[DFT (r2SCAN)] orthorhombic BaCdSb2Yb (Cmc2_1): bulk modulus = 39 GPa
[r2SCAN+rVV10] tetragonal O4SiZr (I4_1/amd): bulk modulus = 232 GPa; vs expt.: bulk modulus = 230 GPa (zircon, tetragonal, earlier measurement)
[r2SCAN+rVV10] Ba2Ca2Sb2O (I4/mmm): bulk modulus = 45 GPa
[DFT (r2SCAN)] tetragonal As2BaNi2 (I4/mmm): bulk modulus = 71 GPa
[DFT (r2SCAN)] 2H-CuO2Sc (P6_3/mmc): bulk modulus = 150 GPa
[DFT (r2SCAN)] monoclinic C4LaNi2Sc (C2/m): bulk modulus = 160 GPa
[DFT (r2SCAN)] rhombohedral Li4Mo3O8 (R3m): bulk modulus = 141 GPa
[DFT (r2SCAN)] hexagonal CdGeYb (P-62m): bulk modulus = 63 GPa